DFT results

At the PET-OMat-S (machine-learned potential) level, NiAs-type BaO (P63/mmc) shows a volume of 21.4 Å³/atom.

At the rev-vdW-DF2 level, rhombohedral Sb2Se2Te (R-3m) (under 1.5 GPa) shows a volume of 27.8 Å³/atom. Measurements on Sb2Se2Te (R3m) at ambient pressure find a volume of 28.79 Å³/atom (diffraction).